[PBEsol] (101) Ca5Pd4Ag surface (P4/mmm), 6.9 Å thick: theoretical energy gap = 0.00 eV
[r2SCAN+rVV10] (100) RuRh3 surface (I4/mmm), 5.7 Å thick: theoretical energy gap = 0.00 eV
[HSE06] Cs2NiPo2 (Immm): theoretical energy gap = 1.20 eV
[LDA] Ag2GeSbS4 (Pmn21): theoretical energy gap = 0.00 eV
[HSE06] (110) MnGaB surface (Cmmm), 8.3 Å thick: theoretical energy gap = 0.00 eV
[HSE06] (110) CoPtNi3Al3 surface (P4mm), 4.0 Å thick: theoretical energy gap = 0.00 eV
[HSE06] Y5Ir2 (C2/c), (001) surface, 3.5 Å film: theoretical energy gap = 0.00 eV
[PBEsol+DMFT] IrNiO4, thin (010)-oriented layer, thickness ≈ 12 Å, indexed as {110} in the underlying tetragonal cell: theoretical energy gap = 0.00 eV
[r2SCAN+D3(BJ)] Sb6SSe3Te5 (Cm): theoretical energy gap = 0.28 eV
[HSE12] Ti2NbCN2 (I4/mmm): theoretical energy gap = 0.00 eV
[PBEsol] CsRbAuP (Ama2): theoretical energy gap = 0.87 eV
[v2-sregTM] (001) Rh2Pt surface (I4/mmm), 11.5 Å thick: theoretical energy gap = 0.00 eV
[HSE12] (100) MgIrGe surface (P4/nmm), 8.2 Å thick: theoretical energy gap = 0.00 eV
[HSE06] Cs2Ge3Te5 (C2/m): theoretical energy gap = 0.23 eV
[HSE06] (001) Ni2AuCu8 surface (C2/m), 11.0 Å thick: theoretical energy gap = 0.00 eV
[HSE06] PdSeO3 (C2/m), nanosheet, 2-layer slab: theoretical energy gap = 2.15 eV; vs lab value: PdSeO3 (P21/m): optical gap = 2.71 eV (nanostructure, 2 layers, UV-vis absorption)